DFT results

Task: estimate the SCAN result for ReMo3S4Te4 (Pm) (at a pressure of 1 GPa).
Answer: DOS within ~0.4 eV of EF 0.309 states/eV per atom

Task: estimate the PBE result for V2C (P-3m1).
Answer: V/N 11.0 Å3/atom
Measurements on V2C (Pbcn) find a volume of 10.99 Å³/atom (diffraction).

Q: What does PBEsol give for WV (Cmmm)?
A: The first-shell W bond distance (max.) is 2.684 Å.

Q: What does EAM (force field) give for Al10MoW (P312)?
A: The V/N is 17.0 Å3/atom.

Q: What does PBE+U give for SnPbSrBaO6 (P3m1)?
A: The harmonic average of the effective mass of holes over crystal directions is 2.342 m_0.

Q: What does PBE give for spinel Co2CuO4 (+1.6% isotropic strain within the (001) plane)?
A: The ρ is 6.033 g cm⁻³, the ⟨dNN⟩ is 1.923 Å, the shortest O–neighbor distance in the first coordination shell is 1.914 Å, the first-shell O bond distance (max.) is 1.978 Å and the (001) out-of-plane strain is -2.366 %.

Q: What does PW91 give for Ba2RuTaO6 (P4/mmm) (remark: doubtful: it includes the strain energy of another functional's geometry)?
A: The ΔHf is -2.57 eV atom⁻¹.

Task: estimate the PBEsol result for MoW (P2/m) (+2% isotropic strain within the (001) plane).
Answer: V/N 15.9 Å3/atom

Q: What does PBEsol give for NiPdSi2 (Pmn21)?
A: The a is 3.388 Å, the b-axis length is 5.369 Å, the unit-cell edge length c is 5.828 Å, the ρ is 6.932 g cm⁻³, the ⟨dNN⟩ is 2.333 Å and the shortest Si–neighbor distance in the first coordination shell is 2.332 Å.

Q: What does PBE give for PtNi6Al (P4/mmm) (remark: doubtful: it includes the strain energy of another functional's geometry)?
A: The ΔHf is -0.22 eV atom⁻¹.

Task: estimate the GW (G0W0 from PBE) result for Sc2YLaO6 (P3m1).
Answer: computed energy gap 5.26 eV

Task: estimate the PET-OMAD-S (machine-learned potential) result for GaAgS2 (P-4m2).
Answer: energy relative to the Pmn21 phase -64.49 meV atom⁻¹